## trigonal Au2ClI [P3m1, trigonal]
DFT-LDA results
calculated band gap: 0.00 eV

## rhombohedral Cr2Te3 (chromium(III) telluride) [R-3, rhombohedral], uniaxially strained by +3.6% along [0001], zero transverse strain
DFT (PBEsol) results
calculated band gap: 0.00 eV

## monoclinic InAl3As4 [Cm, monoclinic], ε_[001] = -1%, uniaxial
DFT (PBE) results
calculated band gap: 1.32 eV

## NaCl-type rubidium bromide
DFT (PBE) results
calculated band gap: 4.19 eV
lab value: band gap = 7.4 eV (rocksalt)

## Nb2TiVS8 [Cm], +3% biaxial strain in the (001) plane, other dimensions held
hybrid DFT (HSE06) results
calculated band gap: 0.00 eV

## HgZnS2 [Cm], -0.8% biaxial strain in the (001) plane
HSE06@PBE results
calculated band gap: 1.46 eV

## KBe2BO3F2 [R32], -0.8% uniaxial strain along [11-20]
DFT (PBEsol) results
calculated band gap: 6.15 eV
lab value: unstrained KBe2BO3F2 (R32): optical gap = 8.43 eV (UV absorption edge)

## orthorhombic Pb2SnSSe2 [Immm, orthorhombic], ε_[100] = +1.5%, uniaxial
DFT (PBE) results
calculated band gap: 0.00 eV